orthorhombic Sr2InGaS5 in Cmc21
functional: DFT-r2SCAN
gap slope with pressure: -12.8 meV/GPa
calculated gap slope with log volume: 0.62 eV
calculated least direct gap slope with log volume: 0.33 eV
hydrostatic bulk modulus: 48.6 GPa

Cu4Al in I4/m
functional: DFT-r2SCAN
quadrupole coupling size (Al): 0.968 MHz
highest NQR line (Al): 0.290 MHz

KNbTeO6 in Ima2
functional: DFT-r2SCAN
distance to the next valence band: 0.00 eV

monoclinic Ra3NCl3 in C2/m
functional: r²SCAN+rVV10
mean Bader basin volume (Ra): 35.0 Å³
mean Bader basin volume (N): 22.6 Å³
mean Bader basin volume (Cl): 37.8 Å³

KMgCoH6 in P312
functional: DFT-r2SCAN
nearest neighbours (Co–H): 1.53 Å
nearest neighbours (Mg–H): 1.97 Å
nearest neighbours (K–H): 2.55 Å

orthorhombic Sc2PtS in Cmcm
functional: DFT-r2SCAN
resistivity times mean free path along worst axis: 58.4 ×10⁻¹⁶ Ω m²

KHgMn2Cl8 in P-1
functional: r²SCAN+U+rVV10
states at Fermi level with spin-orbit coupling: 0.25 per eV per atom

orthorhombic ZrSn2 in Fddd
functional: DFT-r2SCAN
states at the Fermi level per eV per atom of its element (Zr 4d): 0.65
states at the Fermi level per eV per atom of its element (Sn 5s): 0.019
states at the Fermi level per eV per atom of its element (Sn 5p): 0.15

monoclinic C7H2Ag2O6 in C2/c
functional: r²SCAN+rVV10
electrons per atom (filled shells, Ag 4d): 9.9
band centre from the valence band top (filled shells, Ag 4d): -1.82 eV
electrons per atom (filled shells, H 1s): 0.6
band centre from the valence band top (filled shells, H 1s): -6.67 eV
electrons per atom (filled shells, C 2p): 2.1
band centre from the valence band top (filled shells, C 2p): -6.00 eV

triclinic BiFeO(AsO4) in P-1
functional: r²SCAN+U
electrons per atom (filled shells, Bi 6s): 1.7
band centre from the valence band top (filled shells, Bi 6s): -9.61 eV
electrons per atom (filled shells, Bi 6p): 1.4
band centre from the valence band top (filled shells, Bi 6p): -5.05 eV
electrons per atom (filled shells, Fe 3d): 6.2
band centre from the valence band top (filled shells, Fe 3d): -3.26 eV

monoclinic BaSb2B4O12 in C2/c
functional: DFT-r2SCAN
distance to the next valence band: 0.00 eV

LaMg4In15 in P4/mmm
functional: DFT-r2SCAN
interband ε2 (3 eV): 6.3
interband ε2 (5 eV): 1.8

monoclinic CuAsF5 in C2/c
functional: r²SCAN+rVV10
mean electron mass: 20.00 electron masses

MgPd2ZnGa in P21/m
functional: DFT-r2SCAN
states at the Fermi level: 0.25 per eV per atom

tetragonal Y2RuPt3Ga4 in P-4m2
functional: DFT-r2SCAN
reflectance (450 nm): 54 %
reflectance (550 nm): 55 %
reflectance (633 nm): 54 %
reflectance (650 nm): 54 %

monoclinic InGa2UCl8 in P2/m
functional: DFT-HSE06
calculated band gap: 1.65 eV

orthorhombic RbLiP2O6 in Fdd2
functional: DFT-HSE06
calculated least direct gap: 7.19 eV
calculated band gap with spin-orbit coupling: 7.19 eV

monoclinic Ce2FeO2S2 in C2/m
functional: DFT-r2SCAN
electrons per atom (filled shells, O 2p): 4.8
band centre from the valence band top (filled shells, O 2p): -5.20 eV
electrons per atom (filled shells, S 3p): 4.8
band centre from the valence band top (filled shells, S 3p): -3.56 eV

monoclinic BaGa2Ge2O8 in C2/c
functional: DFT-r2SCAN
electron mass (at 2° from [10−1]): 0.43 m_e
electron mass (across that direction): 0.42 m_e

chalcopyrite Ga2AsP in I-42d
functional: GW (G0W0 from r²SCAN)
calculated least direct gap: 2.13 eV
quasiparticle weight at valence top: 0.78
quasiparticle weight at conduction bottom: 0.79
calculated band gap with spin-orbit coupling: 2.07 eV
calculated least direct gap with spin-orbit coupling: 2.07 eV
experimental value: Ga2AsP (alloy, F-43m): band gap = 2.0 eV (300 K); GaP0.5As0.5 (alloy, F-43m): smallest direct gap = 2.04 eV (polycrystal, 1e+17 carriers per cm³, 300 K, electroreflectance)

monoclinic CaNiSi4O10 in P2
functional: r²SCAN+U
electron density of states mass: 16 m_e
effective density of conduction states at 300 K: 1.5e+21 per cm³
distance to the next conduction band of its spin: 0.00 eV
distance to the conduction bottom of the other spin: 1.48 eV
hole mass: 13 m_e
hole density of states mass: 7.3 m_e

CaPt3Si2 in C2/m
functional: DFT-r2SCAN
mean Bader charge (Ca): 1.45 e
mean Bader charge (Pt): -1.23 e
mean Bader charge (Si): 1.12 e

trigonal Zr2NiZn6 in P-3m1
functional: DFT-r2SCAN
shear modulus: 44.1 GPa
Young's modulus: 118 GPa
Poisson ratio: 0.34
density: 7.59 g/cm³
hydrostatic bulk modulus: 119 GPa
universal anisotropy index: 1.7

tetragonal Ni6SnGe in P4/mmm
functional: DFT-r2SCAN
net spin moment (with spin-orbit coupling): 0.21 μB per formula unit

orthorhombic K3CuSn4 in Pmmn
functional: DFT-r2SCAN
electrons per atom (filled shells, Sn 5p): 2.9
band centre from the valence band top (filled shells, Sn 5p): -1.66 eV

monoclinic Cs2Cr2USe6 in C2/m
functional: r²SCAN+rVV10
nearest neighbours (Cr–Se): 2.58 Å
nearest neighbours (U–Se): 2.80 Å
nearest neighbours (Cs–Se): 3.50 Å

orthorhombic BaNb2O6 in Pmma
functional: DFT-r2SCAN
electron mass (along b): 0.32 m_e
electron mass (along c): 0.86 m_e
electron mass (along a): 24 m_e

olivine-type NaTmGeO4
functional: DFT-r2SCAN
field gradient Vzz (Na): 1.32 ×10²¹ V/m²
field gradient's asymmetry (Na): 0.53
quadrupole coupling size (Na): 3.31 MHz
highest NQR line (Na): 1.73 MHz
field gradient Vzz (Ge): 6.18 ×10²¹ V/m²
field gradient's asymmetry (Ge): 0.92

Ca8PdAg2 in C2/m
functional: DFT-r2SCAN
electrons per atom (filled shells, Pd 4d): 9.7
band centre from the Fermi level (filled shells, Pd 4d): -2.83 eV
electrons per atom (filled shells, Ag 4d): 9.9
band centre from the Fermi level (filled shells, Ag 4d): -4.95 eV

orthorhombic Ba2CaSe3 in Fddd
functional: r²SCAN+rVV10
mean Bader charge (Ba): 1.42 e
mean Bader charge (Ca): 1.53 e
mean Bader charge (Se): -1.46 e

monoclinic Rb2InTiBr6 in P21/c
functional: r²SCAN+U+rVV10
mean Bader charge (Rb): 0.86 e
mean Bader charge (In): 0.76 e
mean Bader charge (Ti): 1.80 e
mean Bader charge (Br): -0.71 e

monoclinic CsNCl in P21/c
functional: r²SCAN with spin–orbit coupling
r2SCAN gap with the coupling: 4.15 eV